Within PET-OMat-S (machine-learned potential), Cd2 Hg1 S1 Te2 in I-4m2, no. 119 is found to have an arithmetic mean of the Voigt and Reuss shear moduli of 14.16 GPa, a modulus of elasticity (Hill average) of 37.81 GPa, a ν (Hill average) of 0.335, a longitudinal sound speed in the polycrystalline material of 3.083 km s⁻¹, a shear sound speed (polycrystalline) of 1.536 km s⁻¹ and a θD^el of 160.2 K.
Hf1 N4 Ti5 V2 in Pm, no. 6 was studied in PET-MAD-S 1.6 (machine-learned potential), where its arithmetic mean of the Voigt and Reuss shear moduli equals 110.7 GPa, its modulus of elasticity (Hill average) equals 278.1 GPa and its ν (Hill average) equals 0.256.
Al3 Ga1 P1 Sb3 in Amm2, no. 38 was studied in DFT-PBEsol, where its arithmetic mean of the Voigt and Reuss shear moduli equals 32.76 GPa, its modulus of elasticity (Hill average) equals 83.04 GPa, its ν (Hill average) equals 0.267 and its empirical-model Hv equals 4.947 GPa.
Ag7 Au1 Cu2 Mn1 in Cm, no. 8 was studied in MACE-MPA-0 (machine-learned potential), where its arithmetic mean of the Voigt and Reuss shear moduli equals 27.56 GPa, its modulus of elasticity (Hill average) equals 75.28 GPa, its highest zone-center phonon frequency of the computed cell equals 168.9 cm^-1, its ΔE_mix vs. C2/m MnAu8Cu2 and C2/m MnAg8Cu2 equals -13.92 meV atom⁻¹, its ν (Hill average) equals 0.366 and its longitudinal sound speed in the polycrystalline material equals 3.569 km s⁻¹.
Within SOGGA, YRhZnCd3 in R3m is found to have an arithmetic mean of the Voigt and Reuss shear moduli of 49.60 GPa, a modulus of elasticity (Hill average) of 128.8 GPa, a highest zone-center phonon frequency of the computed cell of 285.7 cm^-1, a ΔE_mix vs. F-43m YRhZn4 and F-43m YRhCd4 of 28.28 meV atom⁻¹ and a ν (Hill average) of 0.299.
Ba3 O2 P2 Se6 in P-3m1, no. 164 was studied in DFT (r2SCAN), where its arithmetic mean of the Voigt and Reuss shear moduli equals 11.91 GPa, its modulus of elasticity (Hill average) equals 31.59 GPa, its C11 equals 36.43 GPa, its C12 equals 23.31 GPa, its C13 equals 20.66 GPa and its C33 equals 85.04 GPa.
Within PET-MAD-S 1.6 (machine-learned potential), Ga1 Mo1 Ta2 in P4/mmm, no. 123 is found to have an arithmetic mean of the Voigt and Reuss shear moduli of 64.93 GPa, a modulus of elasticity (Hill average) of 172.3 GPa, a C11 of 226.5 GPa, a C12 of 125.5 GPa, a C13 of 126.8 GPa and a C33 of 291.9 GPa.
Cu1 Ni4 Se8 in F-43m, no. 216 was studied in SevenNet-0 (machine-learned potential), where its arithmetic mean of the Voigt and Reuss shear moduli equals 12.12 GPa, its modulus of elasticity (Hill average) equals 33.90 GPa, its C11 equals 68.66 GPa, its C12 equals 49.05 GPa, its C44 equals 13.97 GPa and its ν (Hill average) equals 0.398.
Co6 Hf1 Zn5 in Cmmm, no. 65 was studied in MACE-MPA-0 (machine-learned potential), where its arithmetic mean of the Voigt and Reuss shear moduli equals 46.54 GPa, its modulus of elasticity (Hill average) equals 127.6 GPa, its ν (Hill average) equals 0.370, its longitudinal sound speed in the polycrystalline material equals 4.890 km s⁻¹, its shear sound speed (polycrystalline) equals 2.218 km s⁻¹ and its θD^el equals 320.2 K.
Within PET-OMAD-S (machine-learned potential), Bi2 Ga1 Hf3 Zr3 in P-62m, no. 189 is found to have an arithmetic mean of the Voigt and Reuss shear moduli of 49.82 GPa, a modulus of elasticity (Hill average) of 128.8 GPa, a C11 of 171.3 GPa, a C12 of 76.09 GPa, a C13 of 77.19 GPa and a C33 of 136.0 GPa.
Within EAM (force field), Ag2 Pd6 Pt1 in C2/m, no. 12 is found to have an arithmetic mean of the Voigt and Reuss shear moduli of 46.86 GPa, a modulus of elasticity (Hill average) of 128.3 GPa, a ν (Hill average) of 0.369, a longitudinal sound speed in the polycrystalline material of 4.205 km s⁻¹, a shear sound speed (polycrystalline) of 1.914 km s⁻¹ and a θD^el of 259.7 K.
Al4 O12 Ti2 Zr1 in R-3, no. 148 was studied in SevenNet-l3i5 (machine-learned potential), where its arithmetic mean of the Voigt and Reuss shear moduli equals 105.7 GPa, its modulus of elasticity (Hill average) equals 272.0 GPa, its C11 equals 362.2 GPa, its C12 equals 163.3 GPa, its C13 equals 134.8 GPa and its C33 equals 328.2 GPa.
Within PET-OMat-S (machine-learned potential), Ge1 S2 Sc6 Te3 in C2, no. 5 is found to have an arithmetic mean of the Voigt and Reuss shear moduli of 36.43 GPa, a modulus of elasticity (Hill average) of 92.79 GPa, a highest zone-center phonon frequency of the computed cell of 308.8 cm^-1, a ΔE_mix vs. C2/m Sc6GeS5 and C2/m Sc6GeTe5 of 42.75 meV atom⁻¹, a ν (Hill average) of 0.274 and a longitudinal sound speed in the polycrystalline material of 4.884 km s⁻¹.
Within SevenNet-l3i5 (machine-learned potential), Co1 Mn1 Zn2 in I4/mmm, no. 139 (remark: doubtful: it relaxed to a cell whose proportions differ from the given one's by over 8%) is found to have an arithmetic mean of the Voigt and Reuss shear moduli of 48.11 GPa, a modulus of elasticity (Hill average) of 130.3 GPa, a C11 of 195.6 GPa, a C12 of 124.7 GPa, a C13 of 135.0 GPa and a C33 of 167.1 GPa.
Al8 As1 P3 Sb4 in R-3m, no. 166 was studied in PET-MAD-S 1.6 (machine-learned potential), where its arithmetic mean of the Voigt and Reuss shear moduli equals 36.59 GPa, its modulus of elasticity (Hill average) equals 94.89 GPa, its C11 equals 123.8 GPa, its C12 equals 57.43 GPa, its C13 equals 51.86 GPa and its C33 equals 130.6 GPa.
Within MACE-MPA-0 (machine-learned potential), Cr1 Fe3 Nb2 in P63/mmc, no. 194 is found to have an arithmetic mean of the Voigt and Reuss shear moduli of 55.60 GPa, a modulus of elasticity (Hill average) of 150.0 GPa, a C11 of 236.8 GPa, a C12 of 129.7 GPa, a C13 of 117.6 GPa and a C33 of 290.2 GPa.
Within MEAM (force field), Ni7 Pt5 in C2/m, no. 12 is found to have an arithmetic mean of the Voigt and Reuss shear moduli of 74.98 GPa, a modulus of elasticity (Hill average) of 202.2 GPa, a ν (Hill average) of 0.348, a longitudinal sound speed in the polycrystalline material of 4.621 km s⁻¹, a shear sound speed (polycrystalline) of 2.231 km s⁻¹ and a θD^el of 319.7 K.
Mo1 Rh5 Ru1 Ta1 in Amm2, no. 38 was studied in MACE-MPA-0 (machine-learned potential), where its arithmetic mean of the Voigt and Reuss shear moduli equals 138.9 GPa, its modulus of elasticity (Hill average) equals 361.1 GPa, its highest zone-center phonon frequency of the computed cell equals 234.6 cm^-1, its ν (Hill average) equals 0.300, its longitudinal sound speed in the polycrystalline material equals 6.175 km s⁻¹ and its shear sound speed (polycrystalline) equals 3.300 km s⁻¹.
As2 Ga1 Pd7 in I4/mmm, no. 139 was studied in MACE-MPA-0 (machine-learned potential), where its arithmetic mean of the Voigt and Reuss shear moduli equals 42.76 GPa, its modulus of elasticity (Hill average) equals 116.2 GPa, its C11 equals 175.7 GPa, its C12 equals 104.0 GPa, its C13 equals 122.2 GPa and its C33 equals 184.0 GPa.
Within SevenNet-l3i5 (machine-learned potential), SrCaAg2F8 in I422 is found to have an arithmetic mean of the Voigt and Reuss shear moduli of 24.07 GPa, a modulus of elasticity (Hill average) of 63.87 GPa, a highest zone-center phonon frequency of the computed cell of 386.9 cm^-1, a ΔE_mix vs. I4/mcm CaAgF4 and I4/mcm SrAgF4 of 2.150 meV atom⁻¹, a ν (Hill average) of 0.327 and a longitudinal sound speed in the polycrystalline material of 4.555 km s⁻¹.
Within MACE-MPA-0 (machine-learned potential), In2BiO5 in C2/c is found to have an arithmetic mean of the Voigt and Reuss shear moduli of 41.59 GPa, a modulus of elasticity (Hill average) of 112.0 GPa, a ν (Hill average) of 0.346, a longitudinal sound speed in the polycrystalline material of 4.906 km s⁻¹, a shear sound speed (polycrystalline) of 2.379 km s⁻¹ and a θD^el of 325.3 K.
Within DFT-PBEsol, BaAu2SiS3Se in P1 is found to have an arithmetic mean of the Voigt and Reuss shear moduli of 11.25 GPa, a modulus of elasticity (Hill average) of 30.45 GPa and a ν (Hill average) of 0.354.
Within PET-OMat-S (machine-learned potential), Mo5 Ta3 in Im-3m, no. 229 is found to have an arithmetic mean of the Voigt and Reuss shear moduli of 77.15 GPa, a modulus of elasticity (Hill average) of 208.2 GPa, a C11 of 372.1 GPa, a C12 of 158.6 GPa, a C44 of 61.93 GPa and a ν (Hill average) of 0.349.
AgCdAlTe3 in Cm was studied in PET-OMat-S (machine-learned potential), where its arithmetic mean of the Voigt and Reuss shear moduli equals 14.37 GPa, its modulus of elasticity (Hill average) equals 38.36 GPa, its ν (Hill average) equals 0.335, its longitudinal sound speed in the polycrystalline material equals 3.316 km s⁻¹, its shear sound speed (polycrystalline) equals 1.651 km s⁻¹ and its θD^el equals 171.8 K.
Within PET-MAD-S 1.6+D3(BJ) (machine-learned potential), Cs4 Ge3 Pb1 Sb4 in Cm, no. 8 is found to have an arithmetic mean of the Voigt and Reuss shear moduli of 14.35 GPa, a modulus of elasticity (Hill average) of 35.61 GPa, a highest zone-center phonon frequency of the computed cell of 189.3 cm^-1, a ΔE_mix vs. P63mc CsGeSb and P63mc CsPbSb of 15.51 meV atom⁻¹, a ν (Hill average) of 0.241 and a longitudinal sound speed in the polycrystalline material of 2.808 km s⁻¹.
Au3 Bi1 In1 Sb1 in Amm2, no. 38 was studied in PET-OMat-S (machine-learned potential), where its arithmetic mean of the Voigt and Reuss shear moduli equals 10.29 GPa, its modulus of elasticity (Hill average) equals 29.40 GPa, its highest zone-center phonon frequency of the computed cell equals 156.6 cm^-1, its ΔE_mix vs. Cmcm Au3InBi2 and Cmcm Au3InSb2 equals 2.352 meV atom⁻¹, its ν (Hill average) equals 0.429 and its longitudinal sound speed in the polycrystalline material equals 2.669 km s⁻¹.
Within DFT-PBEsol, tetragonal potassium azide in I4/mcm, no. 140 is found to have an arithmetic mean of the Voigt and Reuss shear moduli of 13.13 GPa, a modulus of elasticity (Hill average) of 33.06 GPa, a C11 of 47.33 GPa, a C12 of 17.32 GPa, a C13 of 11.55 GPa and a C33 of 34.26 GPa. Experiment gives it a C13 of 11.7 GPa (ultrasonic) and a C33 of 32.3 GPa (ultrasonic).
Mo1 Ni5 in P-62m, no. 189 was studied in PET-OMat-S (machine-learned potential), where its arithmetic mean of the Voigt and Reuss shear moduli equals 80.32 GPa, its modulus of elasticity (Hill average) equals 214.4 GPa, its C11 equals 341.4 GPa, its C12 equals 178.6 GPa, its C13 equals 130.8 GPa and its C33 equals 377.6 GPa.
Bi1 N1 O1 Th2 in I-4m2, no. 119 was studied in MACE-MPA-0 (machine-learned potential), where its arithmetic mean of the Voigt and Reuss shear moduli equals 45.13 GPa, its modulus of elasticity (Hill average) equals 116.3 GPa, its C11 equals 172.2 GPa, its C12 equals 68.31 GPa, its C13 equals 48.23 GPa and its C33 equals 153.7 GPa.
Ta3Ru2Al in P4/mmm was studied in SevenNet-l3i5 (machine-learned potential), where its arithmetic mean of the Voigt and Reuss shear moduli equals 30.59 GPa, its modulus of elasticity (Hill average) equals 87.18 GPa, its C11 equals 226.5 GPa, its C12 equals 177.4 GPa, its C13 equals 184.6 GPa and its C33 equals 201.2 GPa.
Ag1 Mg3 Y3 Zn2 in P-62m, no. 189 was studied in SevenNet-l3i5 (machine-learned potential) (remark: doubtful: it relaxed to a cell whose proportions differ from the given one's by over 8%), where its arithmetic mean of the Voigt and Reuss shear moduli equals 13.83 GPa, its modulus of elasticity (Hill average) equals 38.27 GPa, its C11 equals 74.56 GPa, its C12 equals 39.88 GPa, its C13 equals 53.04 GPa and its C33 equals 55.80 GPa.
S6 Se4 Sn5 in C2/m, no. 12 was studied in PET-OMat-S+D3(BJ) (machine-learned potential), where its arithmetic mean of the Voigt and Reuss shear moduli equals 17.92 GPa, its modulus of elasticity (Hill average) equals 45.15 GPa and its ν (Hill average) equals 0.260.